Calculated properties

Calculations on MoO₆SnSr [P312] with PBEsol yield an atomic volume of 14 Å^3/atom.

With HSE06@PBE, we obtain for Cl₃Y [C2/m] a theoretical Eg^dir of 6.157 eV.

Experimentally, bulk Cd0.5Zn0.5Se (alloy, F-43m) has a band gap of 2.1 eV (experimental value quoted from Adachi's 2009 compilation). Calculations on the (11-20) surface plane of ordered Cd₀.₅Zn₀.₅Se [P3m1] (6.2 Å film) with LDA yield a theoretical Eg^dir of 1.933 eV.

Calculations on substitutional lead on the antimony site (PbSb) (next to 2 Se and 4 Te) in BiSb₃Se₃Te₃ [P1] (1 in 9) with PBEsol+D3 (remark: doubtful: it includes the strain energy of another functional's geometry) yield a ΔE_sub of -0.4 eV.

With MACE-MPA-0 (machine-learned potential), we obtain for the (11-20) surface plane of AuNiPdSn [P3m1] (4.0 Å film) a γ_surf of 0.8 J m-2.

Calculations on a neutral carbon interstitial (Cᵢ) in rock-salt NZr [Fm-3m] (32-atom cell, N-rich) with PBEsol yield a formation energy E_f of 4.3 eV.

With PBE, we obtain for ordered IrGe₀.₅Si₀.₅ [P2₁] an atomic volume of 14 Å^3/atom.

With revPBE, we obtain for the (100) surface plane of PSnSr [P4/nmm] (4.3 Å film) a work function Φ of 3.0 eV.